Calculated properties

KSb [P3121]
functional: HSEsol
calculated minimum direct band gap: 1.39 eV
crystallographic density Dx: 3.40 g/cm^3
ΔE vs. competing phases: 73 meV atom⁻¹
measured: KSb (P21/c): band gap = 0.9 eV, density = 3.52 g/cm³ (X-ray)

CaTh2I6 [C2/m]
functional: r2SCAN+rVV10
volume: 38.5 Å³/atom

Mn1 Si1 W1 [No. 63]
functional: r²SCAN
largest local moment: 1.96 Bohr magnetons
magnetization: 0.00 T
unsigned degree of spin polarisation at EF: 0.0 %
energy change from FM to the most stable non-FM ordering: -15 meV per magnetic atom

Cu1 S1 Se1 [No. 198]
functional: r²SCAN
volume: 17.7 Å³/atom

F6 Sr1 Th1 [No. 12]
functional: r²SCAN
E_form: -4.40 eV per atom

C15 EuRh₂
functional: r²SCAN
bulk modulus B0: 137 GPa

H8 Rh1 Sr1 [No. 107]
functional: r²SCAN
crystallographic density Dx: 3.43 g/cm^3
cohesive energy per atom: 2.72 eV per atom
electronic DOS g(EF): 0.19 per eV per atom

B1 La1 Mo1 O6 [No. 4]
functional: r2SCAN+rVV10
volume: 15.9 Å³/atom
measured: B1 La1 Mo1 O6 (P21/c): volume = 12.84 Å³/atom (173 K, diffraction)

EuZnBi2 [I4/mmm]
functional: r2SCAN+rVV10
rigidity modulus: 21 GPa
E: 55 GPa

Au3 Pt1 [No. 166]
functional: r²SCAN
volume: 16.9 Å³/atom

Al5 Ni7 Ti3 [No. 160]
functional: GGA-PBE
rigidity modulus: 66 GPa
E: 173 GPa

Cs1 F2 Li1 [No. 129]
functional: r2SCAN+rVV10
crystallographic density Dx: 4.53 g/cm^3
cohesive energy per atom: 4.06 eV per atom